Computed values

Task: estimate the r2SCAN meta-GGA result for Ga at the B position (Ga_B) in dinickel boride (space group I4/mcm) (12.5% Ga substitution).
Answer: unit-cell parameter a 5.023 Å, cell parameter along the c axis 4.271 Å, mean dopant-site bond length (CN = 10) 2.288 Å and ΔV_atom/V_atom 5.250 %

When GaTe (P63/mmc) is measured, the smallest direct gap is 1.45 eV (film, optical transmission).
Task: estimate the HSE06@PBE result for hexagonal gallium telluride (space group P63/mmc).
Answer: computed minimum direct energy gap 1.122 eV

Task: estimate the PBE0 result for Sb at the Te position (Sb_Te) (next to 3 Cd and 1 Zn) in ordered Cd0.5Zn0.5Se0.5Te0.5 (space group P3m1) (25% Sb substitution).
Answer: computed HOMO-LUMO gap 0.000 eV

Experimentally, SnO2 (P42/mnm) has an electron affinity of 4.9 eV.
Task: estimate the HSE06@PBE result for the rutile tin dioxide (100) surface (space group P42/mnm) (9.7-Å-thick slab).
Answer: E_vac − E_CBM 6.5 eV

Task: estimate the DFT (PBEsol) result for the AuLi3S2 (010) surface (space group Ibam) (5.6-Å-thick slab).
Answer: γ_surf 0.6 J m⁻²

Q: What does PBEsol+D3(BJ) give for a two-dimensional crystal of CaCl6Mg2 (space group C2/m) (1-layer-thick film)?
A: The IP is 8.4 eV.

Task: estimate the DFT (PBE) result for the ordered Hf0.5Ti0.5GeSi (110) surface (space group F222) (4.3-Å-thick slab).
Answer: WF 3.6 eV

Task: estimate the DFT (PBE) result for the w-boron nitride (11-20) surface (6.4-Å-thick slab).
Answer: mean nearest-neighbor separation 1.496 Å, film thickness (nucleus to nucleus) 5.030 Å and shortest interatomic distance 1.417 Å

Q: What does DFT (PBEsol) give for Ag at the Na position (Ag_Na) (site 3 of 3) in BiNa3O4 (space group P2/c) (1 of 12 replaced)?
A: The ΔE_sub is 2.8 eV.

Q: What does r2SCAN meta-GGA give for the delta′-dititanium nitride (001) surface (8.8-Å-thick slab)?
A: The density of states at the Fermi level is 0.471 states/eV per atom.

Task: estimate the DFT-LDA result for the C3Hf2Zr (001) surface (space group Immm) (14.6-Å-thick slab).
Answer: mean nearest-neighbor separation 2.244 Å, film thickness (nucleus to nucleus) 12.92 Å and shortest interatomic distance 2.153 Å

Task: estimate the r2SCAN meta-GGA result for CdInO4Sc (space group R3m).
Answer: average volume per atom 14 Å³/atom